At the HSE06 hybrid DFT level, the (010) face of sodium trifluorocuprate (NaCuF<sub>3</sub>) (P2<sub>1</sub>/c) (F termination above F and Na, from the bulk band edges) shows an ionization potential (IP) of 7.96 eV.

At the HSE06 hybrid DFT level, the TlFe<sub>2</sub>Se<sub>2</sub> (010) surface (Cmcm) (Tl termination above Se, from the bulk band edges) shows an ionization potential (IP) of 3.60 eV.

According to HSE06 hybrid DFT, the tetragonal perovskite strontium tin oxide (110) surface (Sr<sub>2</sub>O<sub>2</sub> termination above O, from the bulk band edges) has an ionization potential (IP) of 5.45 eV. Measurements on SrSnO3 (Pnma) find an ionisation energy of 8.024 eV (film, 11 nm, in situ UPS).

At the HSE06 hybrid DFT level, the Ca<sub>2</sub>TeO<sub>5</sub> (100) surface (C2/c) (Ca termination above 2 O, from the bulk band edges) shows an ionization potential (IP) of 5.17 eV.

According to HSE06 hybrid DFT, the (0001) surface of Bi4SiTe7 (P-3m1) (ending in Te over Bi and Te, from the bulk band edges) has an ionization potential (IP) of 5.12 eV.

According to HSE06 hybrid DFT, the (010) surface of Sr4FeSbO8 (Cmmm) (ending in 2 O over 2 Sr, from the bulk band edges) has an ionization potential (IP) of 4.38 eV.

According to HSE06 hybrid DFT, the β-triboron silicide (010) surface (half a plane of Si termination above Si, from the bulk band edges) has an ionization potential (IP) of 6.06 eV.

According to r2SCAN meta-GGA, the GdFeO3-type YTiO<sub>3</sub> (100) surface (2 O termination above Y, from the bulk band edges) has an ionization potential (IP) of 3.16 eV.

According to HSE06 hybrid DFT, the (100) face of dicesium chromate (Cs<sub>2</sub>CrO<sub>4</sub>) (Pnma) (Cs termination above 2 O, O, Cr and O, from the bulk band edges) has an ionization potential (IP) of 6.96 eV.

According to HSE06 hybrid DFT, the Ni<sub>4</sub>TiGeO<sub>8</sub> (311) surface (F-43m) (half a plane of Ni termination above 4 O and Ge, from the bulk band edges) has an ionization potential (IP) of 7.30 eV.

At the r²SCAN+rVV10 level, the (110) surface of HgZnSe2 (Pna21) (ending in ZnSe over ZnSe, from the bulk band edges) shows an ionization potential (IP) of 5.71 eV.

According to HSE06 hybrid DFT, the ZnBeSe<sub>2</sub> (100) surface (Pmc2<sub>1</sub>) (BeSe termination above ZnSe, from the bulk band edges) has an ionization potential (IP) of 6.32 eV.

At the r²SCAN+U level, the BaFe<sub>4</sub>O<sub>7</sub> (0001) surface (P6<sub>3</sub>/m) (BaO termination above Fe, from the bulk band edges) shows an ionization potential (IP) of 3.65 eV.

According to r2SCAN meta-GGA, the B4 zinc monoxide (11-20) surface (ZnO termination above ZnO, from the bulk band edges) has an ionization potential (IP) of 6.19 eV. In the lab, ZnO (P63mc) shows an ionisation energy of 7.82 eV (photothreshold).

According to r2SCAN meta-GGA, the (102) surface of ErBi2O4Br (P4/mmm) (ending in O over O and Bi, from the bulk band edges) (remark: 4f levels left out) has an ionization potential (IP) of 5.95 eV.

At the r2SCAN meta-GGA level, the (101) surface of Zr2Ni2GaBi (I-42d) (ending in Ni over ZrBi, Ni and ZrGa, from the bulk band edges) shows an ionization potential (IP) of 4.29 eV.

At the r2SCAN meta-GGA level, the AgZnScF<sub>6</sub> (10-12) surface (P-31c) (2 F termination above 2 F and ZnSc, from the bulk band edges) shows an ionization potential (IP) of 6.93 eV.

According to r²SCAN+rVV10, the C<sub>9</sub>H<sub>11</sub>Cd<sub>2</sub>NO<sub>13</sub> (100) surface (P-1) (H (out of H<sub>2</sub>O<sub>2</sub>) termination above half a plane of H, HO<sub>2</sub> (out of H<sub>2</sub>O<sub>2</sub>) and 2 O, from the bulk band edges) has an ionization potential (IP) of 6.85 eV.

According to HSE06 hybrid DFT, the (2-1-16) face of lithium hexafluoroniobate (LiNbF<sub>6</sub>) (R-3) (half a plane of F termination above F, 2 F, LiNb, half a plane of F and F, from the bulk band edges) has an ionization potential (IP) of 12.05 eV.

According to HSE06 hybrid DFT, the ErAsTe (102) surface (Pnma) (As termination above Te, Te, As and Er, from the bulk band edges) (remark: 4f levels left out) has an ionization potential (IP) of 5.24 eV.

According to r2SCAN meta-GGA, the Ga<sub>2</sub>GeO<sub>4</sub> (010) surface (Ama2) (half a plane of O termination above Ge, from the bulk band edges) has an ionization potential (IP) of 7.77 eV.

At the r2SCAN meta-GGA level, the BaH<sub>2</sub>TeO<sub>2</sub>F<sub>4</sub> (010) surface (Pmn2<sub>1</sub>) (2 O termination above 2 H, from the bulk band edges) shows an ionization potential (IP) of 7.19 eV.

At the r2SCAN meta-GGA level, the monoclinic copper germanium sulphide (11-1) surface (Cc) (CuGe termination above 2 S and CuGe, from the bulk band edges) shows an ionization potential (IP) of 4.77 eV.

At the r2SCAN meta-GGA level, the ordered Ba<sub>0.5</sub>Sr<sub>0.5</sub>ZnOSe (11-20) surface (P3m1) (BaSrZn<sub>2</sub>O<sub>2</sub>Se<sub>2</sub> termination above BaSrZn<sub>2</sub>O<sub>2</sub>Se<sub>2</sub>, from the bulk band edges) shows an ionization potential (IP) of 4.53 eV.